crystal, symmetry, system, method, remark, result, observed
HfPtSe₄, "P2/m, No. 10", -, MACE-MPA-0+D3(BJ) (machine-learned potential), -, average volume per atom 22.7 Å³ per atom, -
SnO₂, "Fd3̄m, No. 227", -, SevenNet-l3i5 (machine-learned potential), -, formation energy from the elements -1.21 eV per atom, "SnO2 (rutile, P42/mnm): formation enthalpy = -138.8 kcal/mol, or -2.006 eV/atom"
HfMoCN, P3m1, -2.4% biaxial strain in the (0001) plane, MACE-MPA-0 (machine-learned potential), -, average volume per atom 11.1 Å³ per atom, -
brookite TiO₂, "Pbca, No. 61", (010) in-plane biaxial strain of -1.6%, GFN1-xTB (tight binding), -, average volume per atom 9.4 Å³ per atom, unstrained TiO2 (Pbca): volume = 10.72 Å³/atom (diffraction)
Pt₂Si, "P6₃/mmc, No. 194", under 12 GPa, PBEsol, doubtful, c 5.709 Å; maximum first-shell Pt–neighbour separation r_max 2.855 Å, -
Mn2FeNi3, Pmmm, -, PBEsol, -, lattice parameter a 2.432 Å; b-axis length 3.563 Å; c 7.308 Å; volumetric mass density 8.962 g/cc; average nearest-neighbor distance 2.418 Å, -
Li₂TaNbO₆, "C2, No. 5", -1% [010] uniaxial strain, PBEsol, -, average volume per atom 11.8 Å³ per atom, -
HfNbN2, C2/m, "+2.4% uniaxial strain along [100], other dimensions held", PBEsol, -, theoretical energy band gap 0.00 eV, -
Sn₂BiTaO₆, "Pmm2, No. 25", -, revTPSS, doubtful: it includes the strain energy of another functional's geometry, formation energy from the elements -1.64 eV per atom, -
In₂GaP₃, "I4̄m2, No. 119", in the unit cell of In₂GaAs₃, MACE-MPA-0 (machine-learned potential), -, lowest optical-branch frequency at the BZ center (negative for an imaginary mode) 72.89 1/cm, -
W₃ReS₂Se₆, "Pm, No. 6", -, PBE, doubtful: it includes the strain energy of another functional's geometry, formation energy from the elements -0.43 eV per atom, -
Zr₂VN₃, "P3̄m1, No. 164", -, PET-OMat-S (machine-learned potential), -, average volume per atom 11.1 Å³ per atom, -
RuCoNi, P21/m, -, PBEsol, -, shortest bond length from Co to its first coordination sphere 2.469 Å; maximum first-shell Co–neighbour separation r_max 2.558 Å, -
VCuBr₂F, "P2/m, No. 10", -, HSE03, -, theoretical energy band gap 1.86 eV, -
Pb₆Se₅Te, "P3m1, No. 156", -, r²SCAN, -, formation energy from the elements -0.53 eV per atom, -
L10 AgAu, P4/mmm, +1% uniaxial strain along [100], r²SCAN, -, c 4.152 Å; volumetric mass density 14.53 g/cc; average nearest-neighbor distance 2.881 Å; shortest bond length from Ag to its first coordination sphere 2.881 Å; maximum first-shell Ag–neighbour separation r_max 2.917 Å; average lateral strain -0.418 %, -
W₅Mo₂, "Fmmm, No. 69", +2.4% [010] uniaxial strain, r²SCAN, -, average volume per atom 16.0 Å³ per atom, -
VSn₂PtS₈, -, "sheet, +0.8% in-plane biaxial strain", PBEsol, -, magnetization M 0.08 μB per atom, -
GeSiCSn, Pmm2, -, r²SCAN, -, average volume per atom 18.0 Å³ per atom, -
Sc₂YN₃, "P3̄m1, No. 164", -, LDA, -, formation energy from the elements -2.28 eV per atom, -
K₂RbBiCl₆, "Fm3̄m, No. 225", under 4.5 GPa, PBEsol, -, lattice parameter a 10.76 Å; volumetric mass density 3.118 g/cc; average nearest-neighbor distance 2.857 Å; shortest bond length from Rb to its first coordination sphere 2.786 Å; maximum first-shell Rb–neighbour separation r_max 2.786 Å; volume strain εV -15.52 %, -
zinc-blende GaBi, "F4̄3m, No. 216", -, PBE, -, density of states within about 0.2 eV of the Fermi energy 0.124 states/eV per atom, -
Li2BiNbO6, R3, -, SevenNet-0 (machine-learned potential), without LO-TO splitting, highest-frequency Γ mode without LO–TO splitting 708 1/cm, -
LiCoAl₂, "Fm3̄m, No. 225", -, PBE, -, lowest optical-branch frequency at the BZ center (negative for an imaginary mode) 220.3 1/cm, -
FeZnO₂, "P6̄m2, No. 187", -, PBEsol, not the ground state, density of states within about 0.2 eV of the Fermi energy 0.727 states/eV per atom; mean carrier speed at the Fermi energy 1.727 10⁵ m/s; electron spin polarization in an energy window around EF -96.14 %; maximum site-projected spin moment 3.581 μ_B, -
SrAg2ZrSe4, Cmm2, on the lattice of SrAg2ZrTe4, PBE, -, average nearest-neighbor distance 2.682 Å; Se-site bond distance averaged over the first neighbor shell 2.775 Å, -
In₂Ga₂Al₃P₇, "I4̄m2, No. 119", -3% [001] uniaxial strain, PBEsol, -, average lateral strain 1.053 %, -
Nb₂CAs, "Pmc2₁, No. 26", under 4.5 GPa, optB88-vdW, -, average volume per atom 16.0 Å³ per atom, -
CdHgMg₂Se₄, "Pmm2, No. 25", -, PET-OMAD-S (machine-learned potential), -, average volume per atom 27.3 Å³ per atom, -
delta′-LiAl₃, "Pm3̄m, No. 221", -, PBEsol, -, average volume per atom 16.0 Å³ per atom, -
Mg2CdZnO4, R-3m, -, RPBE, -, isotropic shear modulus μ (Hill approximation) 61.82 GPa; isotropic Young's modulus in the Voigt–Reuss–Hill (VRH) scheme 159.2 GPa; elastic constant C11 225.6 GPa; elastic constant C12 81.93 GPa; elastic constant C13 65.26 GPa, -
V₃Ti₂Ge₃, "P6₃/mcm, No. 193", -, PBEsol, -, density of states within about 0.4 eV of the Fermi energy 0.914 states/eV per atom; electron spin polarization in an energy window around EF 11.24 %; maximum site-projected spin moment 0.695 μ_B, -